DFT results

GLLB-SC predicts that a sheet of Hf3ZrS8 (space group P-3m1) (2 layers) has a calculated electronic band gap of 2.17 eV.
PBE+D3(BJ) predicts that an ultrathin sheet of monoclinic LuVS₆ (space group Pm, monoclinic) (number of layers: 2) (remark: doubtful) has an electron work function of 4.67 eV.
rev-vdW-DF2 predicts that a P atom occupying a Te lattice site (P_{Te}) (next to 3 Sb) in hexagonal Ge₂Sb₂Te₅ (dopant: P, 5%) has a unit cell dimension a of 4.227 Å, a c-axis length of 17.13 Å, a mean dopant-site bond length (CN = 3) of 2.663 Å and a change in average atomic volume of -2.356 %.
PBE+D3(BJ) gives Mo2ReS5Se (space group Cm) a unit cell dimension a of 15.20 Å, a unit-cell edge length b of 3.148 Å, a c-axis length of 7.080 Å, a crystallographic density D_x of 6.556 g/cm3, an avg. NN distance r_NN of 2.407 Å and a β (conventional cell) of 112.6 degrees.
GGA-PBE predicts that the (010) surface of K2PbSiTe4 (space group C2/m) (8.4 Å film) has an ionization potential (IP) of 4.48 eV.
GFN1-xTB (tight binding) predicts that diamond (C) has a bulk elastic modulus of 530 GPa. In experiments on it, the bulk modulus is 442 GPa (diamond, ultrasonic measurement).
GGA-PBE predicts that the (100) surface plane of monoclinic Hf₅NbN₆ (space group C2/m, monoclinic) (9.5 Å slab) has an electronic DOS in a window of about ±0.2 eV centered on the Fermi energy of 0.500 states/eV per atom.
GGA-PBE predicts that the (110) surface plane of gray tin (Sn) (18.8 Å film with H-terminated surfaces) has an E_surf with the bulk solid and H₂ molecules as reference states of 0.477 J/m2.
PBE+D3(BJ) predicts that orthorhombic WMoTe₄ (space group Pmn2₁, orthorhombic) has a unit cell dimension a of 3.477 Å, a unit-cell edge length b of 6.290 Å, a c-axis length of 13.31 Å, a crystallographic density D_x of 9.012 g/cm3, an avg. NN distance r_NN of 2.731 Å and an average interlayer distance d of 6.657 Å.
optB88-vdW gives TiZr2SiO8 (space group C2/m) a formation energy from the elements of -3.32 eV per atom.
LAK gives the (010) surface plane of monoclinic BeCd₄Se₂Te₃ (space group Cm, monoclinic) (6.5 Å slab) an E_vac − E_CBM of 3.62 eV.
MEAM (force field) predicts that the (11-20) surface of L11 CoPt (space group R-3m) (9.3 Å film) has a surface energy per unit area of 2.30 J/m2.
GGA-PBEsol gives Hf3Ti2N5 (space group R-3m) a unit cell dimension a of 3.107 Å and a c-axis length of 37.86 Å.
r2SCAN+D4 predicts that a neutral vacant P site (Va_{P}) in InP (P-rich case, periodic cell with 32 atoms) (remark: doubtful: it includes the strain energy of another functional's geometry) has a defect formation energy of 3.26 eV.
LAK gives inverse perovskite Ca₃PbO a formation energy from the elements of -1.68 eV per atom.
GGA-PBEsol gives the (010) surface of AgAu2 (space group Immm) (4.1 Å film) an avg. NN distance r_NN of 2.816 Å, a geometric slab thickness excluding atomic radii of 2.113 Å and a minimum interatomic distance of 2.803 Å.
Stillinger-Weber (force field) gives Zn6SSe5 (space group Cm) a shear modulus (VRH average) of 29.59 GPa, a VRH Young's modulus of 77.87 GPa, an isotropic Poisson ratio (VRH) of 0.316, a polycrystalline longitudinal sound velocity of 4.650 km s⁻¹, an isotropic aggregate V_S of 2.412 km s⁻¹ and a Debye characteristic temperature from elastic data of 285.6 K.
MACE-MPA-0 (machine-learned potential) gives cubic CsRbLiInCl₆ (space group F4̄3m, cubic) a formation energy from the elements of -1.76 eV per atom.
r²SCAN gives the (100) surface plane of cubic GeTe (18.0 Å slab) (remark: doubtful: the cells may differ in a second way, such as a distortion that only some of them made, so their differences needn't come from the stated change) an ionization potential (IP) of 4.26 eV.
GGA-PBEsol predicts that a neutral Se vacancy in a sheet of MnP2GeSe6 (30-atom cell) has a calculated widest gap in the density of states around E_F of 0.266 eV and a calculated energy of the lowest unoccupied state relative to the highest occupied state of 0.266 eV.
PBEsol+D3(BJ) predicts that the (111) surface plane of antifluorite Li₂Se (6.9 Å slab) has a surface energy per unit area of 0.68 J/m2.
GGA-PBE predicts that the (112̄0) surface plane of hexagonal ZnS (5.7 Å slab) (remark: doubtful: it includes the strain energy of another functional's geometry) has a surface energy per unit area of 0.50 J/m2.
r2SCAN+D3(BJ)-ATM gives an ultrathin sheet of rhombohedral Hf₂ZrSe₆ (space group R3̄, rhombohedral) (number of layers: 2) a cleavage energy of 0.28 J/m2.
LDA predicts that hexagonal CrSn₂ (space group P6₄22, hexagonal) has an electronic DOS in a window of about ±0.2 eV centered on the Fermi energy of 0.890 states/eV per atom, a spin polarization near the Fermi level of 32.36 % and a maximum atom-resolved spin moment of 2.263 μB.
HSE06@PBE predicts that the (010) surface plane of monoclinic InGaAlN₃ (space group Cm, monoclinic) (4.9 Å slab) has an E_vac − E_CBM of 4.00 eV.
MACE-MPA-0 (machine-learned potential) predicts that the (001) surface plane of orthorhombic Ir₃Pt (space group Pmmn, orthorhombic) (10.9 Å slab) has a surface energy per unit area of 3.03 J/m2.
r²SCAN gives trigonal Ga₆P₅As (space group P3m1, trigonal) a unit cell dimension a of 3.867 Å and a c-axis length of 19.14 Å.
GGA-PBEsol gives the (101̄0) surface plane of trigonal Mg₃Zn₂CdTe₆ (space group P31m, trigonal) (6.7 Å slab) a surface energy per unit area of 0.32 J/m2.
r²SCAN predicts that orthorhombic Sb₂S₃ (space group Pnma, orthorhombic) (remark: doubtful: it includes the strain energy of another functional's geometry) has a formation energy from the elements of -0.29 eV per atom. In the lab, it shows a formation enthalpy of -151.7 kJ/mol, or -0.3145 eV/atom (298 K, EMF of concentration cells).
GGA-PBE gives a neutral vacant Zn site (Va_{Zn}) in cubic Zn₄Te₃S (space group P4̄3m, cubic) (32 atoms per supercell, pure elements as reference) (remark: doubtful: it includes the strain energy of another functional's geometry) a defect formation energy of 1.99 eV.
vdW-DF-C09 gives an ultrathin sheet of orthorhombic LuLaTe₆ (space group Amm2, orthorhombic) (number of layers: 2) (remark: doubtful) an electronic DOS in a window of about ±0.2 eV centered on the Fermi energy of 0.263 states/eV per atom.
PET-MAD-S 1.6 (machine-learned potential) gives the (110) surface of B2 IrAl (space group Pm-3m) (6.3 Å film) a surface energy per unit area of 2.31 J/m2.